First-principles data

HSE06 run on cubic MgInBi (F-43m, No. 216) (remark: doubtful: the gap is so narrow that the bands may be crossed or inverted) finished: calculated minimum direct band gap = 0.020 eV
PBE0 run on BrCl (Cmcm), +1% biaxial strain in the (100) plane finished: calculated minimum direct band gap = 4.001 eV
HSE06 run on In2PbF4 (I4/mmm) finished: calculated minimum direct band gap = 2.860 eV
HSE06 run on rhombohedral NaYIn₂Cl₆ (R3, No. 146), using the NaScIn₂Cl₆ cell parameters finished: calculated minimum direct band gap = 4.527 eV
HISS run on cubic trihafnium tetranitride, uniaxial strain ∥ [110]: +3%, transverse dimensions constant finished: calculated minimum direct band gap = 2.438 eV, total energy per atom referenced to zero strain = 9.536 meV per atom, σ (uniaxial, tension positive) = 8.107 GPa [experimental value: unstrained Hf3N4 (cubic (c-Hf3N4), I-43d): band gap = 1.8 eV]
HSEsol run on rhombohedral LuGaB₂O₆ (R-3, No. 148) finished: calculated minimum direct band gap = 6.909 eV
HSE06 run on monoclinic yttrium(III) oxide (C2/m, No. 12) finished: calculated minimum direct band gap = 5.823 eV [experimental value: Y2O3 (Ia-3): band gap = 5.6 eV (approximate value)]
DD-r2SCANH run on triclinic CuPbAsO₄ (P-1, No. 2) finished: calculated minimum direct band gap = 4.218 eV
DSH run on monoclinic Au₂Ga₂Se₃S (Pm, No. 6), using the Au₂Al₂Se₃S cell parameters finished: calculated minimum direct band gap = 2.640 eV
HSE06 run on calcite calcium carbonate (R-3c, No. 167), under an applied pressure of 8 GPa finished: calculated minimum direct band gap = 7.392 eV
B1WC run on monoclinic K₂Al₂P₂S (C2/m, No. 12) finished: calculated minimum direct band gap = 3.171 eV
r2SCAN+rVV10 run on trigonal NaInSe₂ (P-3m1, No. 164), -2% (0001) biaxial strain finished: calculated minimum direct band gap = 1.883 eV
vdW-DF run on rhombohedral ordered Al₀.₈Ga₀.₂N (R-3m, No. 166) finished: calculated minimum direct band gap = 4.260 eV
HISS+SOC run on rhombohedral Y₆WO₁₂ (R-3, No. 148), under biaxial strain of +3% in the (11-20) plane, other dimensions fixed finished: calculated minimum direct band gap = 5.310 eV
DD-RSH-CAM run on β-trisilicon tetranitride, under an applied pressure of 3 GPa finished: calculated minimum direct band gap = 7.294 eV [experimental value: Si3N4 (Fd-3m) at ambient pressure: band gap = 5.05 eV]
HISS+SOC run on alpha-Bi₂SeO₅ finished: calculated minimum direct band gap = 4.276 eV
HSE06 run on orthorhombic barium trisulfide (Aea2, No. 41), uniaxial strain ε = -2.4% along [010] finished: calculated minimum direct band gap = 2.204 eV [experimental value: BaS3 (P-421m): optical gap = 2.6 eV (give or take 0.1, at room temperature, from a Tauc plot of transmittance, on a polycrystalline film)]
HSE06 run on Cd5ZnSSe5 (R3), -1% biaxial strain in the (0001) plane finished: calculated minimum direct band gap = 1.749 eV, total energy per atom referenced to zero strain = 1.608 meV per atom, average in-plane normal stress (+ tensile, − compressive) = -0.949 GPa
HSE06 run on tetragonal InB₃As₂Sb₂ (P-4m2, No. 115) finished: calculated minimum direct band gap = 0.564 eV, Hill-averaged shear modulus G_H = 69.97 GPa, VRH-averaged elastic modulus E = 169.1 GPa, C11 = 200.8 GPa, C12 = 23.50 GPa, C13 = 58.82 GPa
HSE12 run on rhombohedral KRhSe₂ (R3m, No. 160), under biaxial strain of +3% in the (0001) plane, other dimensions fixed finished: calculated minimum direct band gap = 2.071 eV, total energy per atom referenced to zero strain = 20.31 meV per atom, average in-plane normal stress (+ tensile, − compressive) = 4.476 GPa
B1WC run on BaAl2O4 (P6322) finished: calculated minimum direct band gap = 5.610 eV [experimental value: BaAl2O4 (P63): optical gap = 6.5 eV (roughly, at 10 K, by ultraviolet excitation spectroscopy, on a powder)]
HSE06 run on tetragonal Ba₄Ge₃O₁₀ (I4/mmm, No. 139), uniaxial strain ε = +1.5% along [110] finished: calculated minimum direct band gap = 2.168 eV, total energy per atom referenced to zero strain = 2.291 meV per atom, σ (uniaxial, tension positive) = 3.696 GPa
TASK run on rhombohedral GeBi₂Te₄ (R-3m, No. 166) finished: calculated minimum direct band gap = 1.071 eV [experimental value: band gap = 0.2 eV (0 K)]
TASK run on tetragonal CsNaMg₂P₂ (P4mm, No. 99) finished: calculated minimum direct band gap = 3.162 eV